Computed values

We ran r²SCAN ΔSCF on r²SCAN+rVV10 geometries on a surface Ir atom (bonded to 2 H and 9 Ir; 1.1 Å below the adsorbate-free surface's top heavy atom) beside reacted H2 (split into 2 × H (on Ir)) on p(2×2)-O/Ir(111) (0.25 ML, fcc hollow) (coverage = 0.98/nm2) (remark: other products may be lower) and found that its Ir 4f7/2 core-electron binding energy (CEBE) from E$_{F}$ on a scale anchored to one measured line is 60.51 eV, its XPS chemical shift of Ir 4f7/2 from the substrate component is -0.30 eV, its initial-state Ir 4f7/2 chemical shift referenced to the substrate signal is -0.56 eV and its Ir 4f7/2 XPS shift due to final-state effects, measured from the substrate's own peak is 0.26 eV. We ran LAK on r²SCAN geometries on an O atom (bonded to 3 In and 1 Zn; 2.76 Å from the defect) at an O vacancy (charge 0; the missing O was bonded to 2 In and 1 Zn; nearest metals Zn at 1.7 Å, In at 1.9 Å, In at 2.1 Å, In at 3.3 Å and Zn at 3.5 Å) in a-InGaZnO (In:Ga:Zn = 2:1:3) (remark: such values missed their lab check; a learned potential made the glass; it may ionize in a larger cell) and found that its C_Q(¹⁷O) is 2.02 MHz. We ran ωB97M-V//ωB97X-D3(BJ) on the reactant complex of the gas-phase ligand exchange VCl4 + Al(CH3)3 → V(CH3)Cl3 + Al(CH3)2Cl (doublet) (remark: not checked against measurements) and found that its relative enthalpy at 298 K (vs. separated reactants) is -22.2 kJ/mol. When the gas-phase reaction HMe-amd → CH3NCCH2 + CH3NH2 (HMe-amd: N,N'-dimethylacetamidine) is calculated with rev-vdW-DF2//PBE0-D3(BJ) (remark: not checked against measurements), the ΔH$_{r}$(T = 298 K) is 143.5 kJ/mol. We ran CCSD(T)//ωB97X-D3(BJ) on the O-transfer channel of the gas-phase MoO$_{3}$ + CO reaction leading to MoO$_{2}$ + CO$_{2}$ (remark: the same calculation in ωB97M-V missed its lab check on activation energies; its basis overbinds saddles with such heavy atoms, so the barrier is probably too low) and found that its ΔH‡ (298 K, triplet path, vs. separated reactants) is 167.3 kJ/mol. We ran RPBE//rev-vdW-DF2 on loss of one H atom from adsorbed HCO to the surface, forming CO* and H*, on Al-terminated CuAl$_{2}$(001) (θ phase) (remark: not checked against measurements) and found that its reaction energy with each species adsorbed separately is 1.35 eV. We ran transition-state theory on rev-vdW-DF2//r²SCAN+rVV10 on the reaction O-H* + MoO2Cl2 → O-MoO2Cl* + HCl at a full inhibitor layer of butylphosphonic acid (bound by BuPO3H2 + OH* → PC4H10O3* + H2O; 3.4 per nm²), less one molecule per cell, on amorphous MoO3 with 4.1 OH per nm² (a model of molybdenum's native oxide) (1.46 nm² cell, gas at 10 Pa) (remark: not checked against measurements; from a constrained structure, not a true saddle; one patch of a glass that a learned potential made; the products lie above the transition state; the reference layer relaxed to a lower form; with estimated vibrations) and found that its base-10 logarithm of the per-site net rate in s⁻¹ at 250 °C, assuming no competing reactions is -1.9, its base-10 logarithm of the per-site net rate in s⁻¹ at 400 °C, assuming no competing reactions is -1.7 and its base-10 logarithm of the per-site net rate in s⁻¹ at 550 °C, assuming no competing reactions is -1.5. When the reaction [C6H17N2Si]* + Mo(C6H6)2 → [C6H17N2Si]Mo(C6H6)* + C6H6 at a full inhibitor layer of bis(dimethylamino)dimethylsilane (bound by SiMe2(NMe2)2 → SiC6H17N2* + ½ H2; 2.0 per nm²) on clean (110) surface of molybdenum (lateral cell area: 1.54 nm²) is calculated with rev-vdW-DF2//r²SCAN+rVV10 (remark: not checked against measurements; a spectator ligand has slipped on or left its metal; from a constrained structure, not a true saddle), the activation barrier from the adsorbed state is 2.61 eV. We ran r²SCAN on Ir6Sn5B2 (P-62m) and found that its a-axis lattice constant is 6.647 Å and its c-axis lattice parameter is 5.611 Å. In the lab, Ir6Sn5B2 (P-62m) shows a = 6.59, c = 5.592 Å. We ran HSE06-D3(BJ)//r²SCAN+rVV10 with a CCSD(T) cluster correction on the etch step H(g) → H (on the site's own Si), with the surface's Ge-Si parted (the first reaction of H• near the Si-Si dimer bond of (*Ge)2(*SiH)SiH; Ge in place of two of the site's Si neighbours) on Si(100)-(2×1) slab fully H-capped at the dimers, one H per dimer atom (lateral cell area of 1.18 nm²) (remark: not checked against measurements) and found that its ΔE$_{rxn}$ (separated reactants → product) is -1.07 eV. We ran r²SCAN+rVV10 on the reaction Si-O + H2O → Si-OH + H-O of one molecule with one Si-O bond in OSG (SiCOH) with one methyl group per Si atom (modeled as Si$_{22}$C$_{22}$O$_{33}$H$_{66}$) (single site chosen for a low-energy transition state: bond length 1.62 Å, Si under attack with 3 O and 1 C neighbors, departing O with 2 Si neighbors and a bond angle of 152°) (remark: the glass is a bond-switching model) and found that its ΔZPE of the pre-reaction complex (vs. free molecule + bare glass) is 0.10 eV, its zero-point energy correction to the transition-state energy relative to the free gas and the empty glass is 0.01 eV and its ZPE-corrected minus uncorrected reaction energy (both measured from the free gas and the empty glass) is 0.11 eV. When a Si atom (bonded to 1 O at 1.67 Å and 3 Si at 2.31 to 2.40 Å; 2.0 Å into the Si from the interface) in a stack of model 4 of the SiO$_{2}$/Si(001) interface is calculated with r²SCAN ΔSCF on HSE06 geometries (remark: atoms' shifts narrowly missed their lab check; one small model of the interface; the frozen core made Si's shifts 12% too large in test molecules), the Si 2p CLS vs. mean BE inside the Si is 0.82 eV. We ran HSE06 on r²SCAN geometries on an O atom (bonded to 3 Ga; 3.43 Å from the defect) at interstitial H (charge -1; as a hydroxyl; nearest metals Ga at 2.5 Å, Ga at 2.5 Å, Zn at 2.6 Å, Zn at 2.7 Å and Ga at 3.1 Å) in amorphous ternary oxide containing gallium and zinc in a mole ratio of 2 to 1 (remark: such values missed their lab check; a learned potential made the glass; metals trap two of the electrons, and in HSE06 such forms are almost never as stable as charge +1; includes a lasting rearrangement of the glass) and found that its C_Q(¹⁷O) is 5.16 MHz. When the reaction O-[C3H9Si]* + MoO2Cl2 → O-MoOCl2(O[C3H9Si])* at a full inhibitor layer of (dimethylamino)trimethylsilane (bound by SiMe3(NMe2) + H* → SiC3H9* + C2H7N; 2.5 per nm²), less one molecule per cell, on a-Si$_{2}$N$_{2}$O with mixed termination (1.7 NH$_{2}$ + 3.4 OH + 3.4 NH per nm²) (lateral cell area: 1.18 nm²) is calculated with HSE06-D3(BJ)//r²SCAN+rVV10 (remark: not checked against measurements; an unconfirmed saddle; its edge-sharing tetrahedra may be unusually reactive; one patch of a glass that a learned potential made; the slab has a lower form), the ΔE$_{TS}$ (vs. separated reactants) is 1.04 eV and the activation barrier from the adsorbed state is 2.31 eV. When the reaction O-H* + BCl3 → O-BCl2* + HCl on amorphous Al2O3 with 7.2 OH per nm² (1.11 nm² cell, gas at 10 Pa) is calculated with transition-state theory on ωB97M-V//r²SCAN+rVV10 (remark: r2SCAN+rVV10 missed its lab check on sticking probabilities; a lower path may exist; includes a surface proton's move; one patch of a glass that a learned potential made; other bonds change too; the saddle may be that of another motion; the slab has a lower form; with estimated vibrations), the base-10 logarithm of the per-site net rate in s⁻¹ at 150 °C, assuming no competing reactions is 4.3, the base-10 logarithm of the per-site net rate in s⁻¹ at 250 °C, assuming no competing reactions is 4.3, the base-10 logarithm of the per-site net rate in s⁻¹ at 350 °C, assuming no competing reactions is 4.3 and the base-10 logarithm of the per-site net rate in s⁻¹ at 450 °C, assuming no competing reactions is 4.3. When a short-circuited capacitor of tetragonal P4mm BaTiO$_{3}$(001) with TiN(001) electrodes (16 cation planes thick, ending in TiO2 below and BaO above, rock-salt TiN strained to fit the film, abrupt single-domain model, polarized away from the top interface) is calculated with PBEsol with a finer k-mesh on r²SCAN+rVV10 geometries (remark: the same calculation in HSE06 missed its lab check; the electrode is strained by up to 6.1%; carriers spilled into the film in r2SCAN+rVV10, so barriers and fields reflect a pinned band edge, not the interface; rough, as the potential in the film isn't linear), the φ$_{Bn}$ at the interface where P points from the electrode into the film is -0.52 eV, the n-type Schottky barrier with polarisation pointing towards the interface is -0.03 eV, the hole Schottky barrier height with polarization pointing away from the interface is 2.34 eV and the hole Schottky barrier height with polarization pointing toward the interface is 1.86 eV.